DFT results

According to DFT-PBEsol, CuGdO2 in #194 (at 4.5 GPa) has a lowest q = 0 optical phonon frequency ν_opt (minus sign if imaginary) of 20.85 cm^-1.
At the DFT-HSE06 level, Pd2SrSiP in #107 shows a formation enthalpy of -0.9 eV/atom.
According to r²SCAN+D3(BJ), ZnLaSi in #47 (remark: doubtful: it includes the strain energy of another functional's geometry) has a formation enthalpy of -0.7 eV/atom.
At the HSE06+BSE level, Be7CdS5Se3 in #156 shows a binding energy of the lowest zero-momentum exciton of 0.430 eV and a photon energy of the first optically allowed exciton resonance of 2.455 eV.
According to DFT-r2SCAN, Pt2PdZrSc2 in #15 (+2% biaxial strain in the (001) plane) has an average volume per atom of 19 Å3/atom.
According to DFT-r2SCAN, BaAg2SnS4 in I222 (-2.4% uniaxial strain along [010]) (remark: without LO-TO splitting) has a maximum zone-center phonon frequency (no LO-TO splitting) of 351 cm^-1.
According to DFT-HSE06, AlAgCs2Cl6 in #225 (on the lattice of Cs2KAlCl6) has a theoretical energy band gap of 3.7 eV.
At the DFT-r2SCAN level, RbY2TlSe4 in P-6m2 shows a harmonic mean of the directional hole effective masses of 0.752 m₀.
At the DFT-r2SCAN level, ZnCdSi2SbP3 in #1 (at 8 GPa) (remark: without LO-TO splitting) shows a maximum zone-center phonon frequency (no LO-TO splitting) of 529 cm^-1.
According to HSEsol, 10H-SiC in P3m1 (at 16 GPa) has an average volume per atom of 10 Å3/atom. Experiment gives SiC (P3m1) at ambient pressure a volume of 10.34 Å³/atom (diffraction).
At the DFT-PBEsol level, Tl3InP2As2 in C2 shows a bulk modulus B of 52 GPa.
According to DFT-r2SCAN, Ni2HfB2 in #69 has an a of 4.814 Å, a b lattice parameter of 4.815 Å, a length of lattice vector c of 8.709 Å, a crystallographic density Dx of 10.45 g cm⁻³, a mean NN distance of 2.073 Å and an average distance between Hf and its 16 nearest neighbours of 2.664 Å.
According to HSE12s, CaSc2Pt3 in P4/mmm has a D(E) averaged from about 0.2 eV below to about 0.2 eV above EF of 0.447 states/eV per atom.
According to DFT-PBEsol, Sc4C2SbP in #187 (remark: without LO-TO splitting) has a maximum zone-center phonon frequency (no LO-TO splitting) of 546 cm^-1.
According to DFT-PBEsol, CsLi2I3 in #115 (at 4 GPa) has a lowest q = 0 optical phonon frequency ν_opt (minus sign if imaginary) of 28.94 cm^-1, a mean electronic dielectric constant ε∞ of 3.840, a direction-averaged n(0) of 1.960 and a ne − no of 0.003.
At the SevenNet-l3i5 (machine-learned potential) level, InAgNi2 in #123 shows a formation enthalpy of 0.0 eV/atom.
According to HISS, Zn3PdPt2Zr3 in #189 has a D(E) averaged from about 0.2 eV below to about 0.2 eV above EF of 0.492 states/eV per atom.
At the rVV10 level, VHfS2Te2 in #164 shows a magnetic moment per atom of 0.2 μ_B/atom.
At the AM05 level, IrWO4 in #65 shows a theoretical energy band gap of 0.0 eV.
At the DFT-PBEsol level, CrAu2O2 in #164 shows an average volume per atom of 13 Å3/atom.
According to DFT-r2SCAN, Ag2Zn2CaBa in #164 has a formation enthalpy of -0.3 eV/atom.
According to PET-OMat-S (machine-learned potential), LaBa in #164 has a lowest q = 0 optical phonon frequency ν_opt (minus sign if imaginary) of 21.90 cm^-1.
At the DFT-r2SCAN level, GaTiSi in #63 (-2.4% biaxial strain in the (001) plane) shows a D(E) averaged from about 0.2 eV below to about 0.2 eV above EF of 0.464 states/eV per atom, an E_strain of 13.38 meV atom⁻¹ and an average in-plane stress (tensile positive) of -6.433 GPa.
At the PET-OMat-S (machine-learned potential) level, Pd2YLa in #225 shows a bulk modulus B of 77 GPa.